Simulation summary

Heusler AlRu2Ta (#225) was studied in MACE-MPA-0 (machine-learned potential) (remark: without LO-TO splitting), where its highest phonon wavenumber at q = 0 (without LO–TO splitting) equals 313 1/cm.

Within PET-MAD-S 1.6 (machine-learned potential), AlTiN2 (#115) (remark: without LO-TO splitting) is found to have a highest phonon wavenumber at q = 0 (without LO–TO splitting) of 717 1/cm.

Within MACE-MPA-0 (machine-learned potential), Sn2GeSiO8 (#47) (remark: without LO-TO splitting) is found to have a highest phonon wavenumber at q = 0 (without LO–TO splitting) of 834 1/cm.

CsGeI2Br (#47) (-1% biaxial strain in the (001) plane) was studied in DFT (r2SCAN) (remark: without LO-TO splitting), where its highest phonon wavenumber at q = 0 (without LO–TO splitting) equals 136 1/cm.

In the lab, GaN (P63mc) shows a highest zone-centre phonon of 692 cm⁻¹ (300 K, inelastic x-ray scattering). wurtzite gallium nitride was studied in DFT (PBE) (remark: without LO-TO splitting), where its highest phonon wavenumber at q = 0 (without LO–TO splitting) equals 653 1/cm.

AuCuZn2Si2 (F222) was studied in MACE-MPA-0 (machine-learned potential) (remark: without LO-TO splitting), where its highest phonon wavenumber at q = 0 (without LO–TO splitting) equals 340 1/cm.

Sb2AlP2As (#8) was studied in MACE-MPA-0+D3(BJ) (machine-learned potential) (remark: doubtful: it relaxed to a cell whose proportions differ from the given one's by over 8%; without LO-TO splitting), where its highest phonon wavenumber at q = 0 (without LO–TO splitting) equals 420 1/cm.

Y2ScInN4 (I-4m2) was studied in PET-MAD-S 1.6 (machine-learned potential) (remark: without LO-TO splitting), where its highest phonon wavenumber at q = 0 (without LO–TO splitting) equals 465 1/cm.